Lattice constant a: theory against experiment

ScCo (Pm-3m)
- calculated, r2SCAN meta-GGA: 3.139 Å
- measured: 3.143 Å (CsCl type)
- measured: 3.16 Å (CsCl type)
- measured: 3.145 Å (diffraction)

Fe3Al (Fm-3m)
- calculated, revTPSS: 5.672 Å
- calculated, vdW-DF2: 5.84 Å
- calculated, HSE06 hybrid DFT: 5.903 Å
- calculated, DFT (PBE): 5.74 Å
- calculated, MS2: 5.635 Å
- calculated, PBE0: 5.908 Å
- calculated, revPBE+D3: 5.669 Å
- calculated, DFT-LDA: 5.541 Å
- measured: 5.78 Å (DO3, given for 25-35 at.% Al)
- measured: 5.792 Å (BiF3 type (D03))

YNi9In2 (P4/mbm)
- calculated, DFT (PBE): 8.22 Å
- measured: 8.216 Å (superstructure to Ce(Mn0.55Ni0.45)11 type)
- measured: 8.222 Å (YNi9In2 type)

CeNiZn (P-62m)
- calculated, r2SCAN meta-GGA: 7.01 Å
- calculated, DFT (PBEsol): 6.864 Å
- measured: 7.141 Å

Ba3Y4O9 (R3)
- calculated, r2SCAN meta-GGA: 6.096 Å
- calculated, HSE06 hybrid DFT: 6.077 Å
- calculated, DFT (PBEsol): 6.046 Å
- measured: 6.11 Å (293 K, X-ray and neutron powder diffraction)

YbPdBi (F-43m)
- calculated, DFT (PBE): 6.749 Å
- calculated, r2SCAN meta-GGA: 6.703 Å
- measured: 6.59 Å (MgAgAs type)

LaAuIn (P-62m)
- calculated, DFT (PBEsol): 7.716 Å
- calculated, DFT (PBE): 7.897 Å
- measured: 7.727 Å (Fe2P type, X-ray powder diffraction)

ScRh3C (Pm-3m)
- calculated, r2SCAN meta-GGA: 4.069 Å
- calculated, DFT (PBEsol): 4.046 Å
- measured: 4.017 Å (filled Cu3Au type, slightly carbon-deficient ScRh3C1-x, in equilibrium with Rh and C)

Os2Al3 (I4/mmm)
- calculated, DFT (PBE): 3.129 Å
- calculated, DFT (PBEsol): 3.1 Å
- measured: 3.106 Å

MoF3 (R-3c)
- calculated, DFT (PBEsol): 5.341 Å
- measured: 5.208 Å (VF3 type)

Sr2Cu2CoO2Se2 (I4/mmm)
- calculated, DFT (PBEsol): 3.878 Å
- measured: 4.049 Å (powder X-ray diffraction)
- measured: 4.049 Å (298 K, diffraction)

MnHg (Pm-3m)
- calculated, DFT-LDA: 3.175 Å
- measured: 3.314 Å (CsCl type, powder, 291 K, X-ray diffraction)
- measured: 3.325 Å (diffraction)

antifluorite Ag2Te (Fm-3m)
- calculated, DFT-LDA: 6.506 Å
- calculated, DFT (PBE): 6.729 Å
- measured: 6.585 Å (silver telluride II, cubic)
- measured: 6.57 Å (α, fcc, high-temperature phase, 423-1075 K)
- measured: 6.58 Å (β, cubic)

anti-Ruddlesden–Popper Ba4As2O (I4/mmm)
- calculated, DFT (PBEsol): 5.152 Å
- measured: 5.125 Å

Heusler ErPd2Sn
- calculated, DFT (PBEsol): 6.674 Å
- measured: 6.685 Å (diffraction)
- measured: 6.692 Å (diffraction)

Gd4RhIn (F-43m)
- calculated, DFT (PBEsol): 13.56 Å
- measured: 13.707 Å (X-ray diffraction)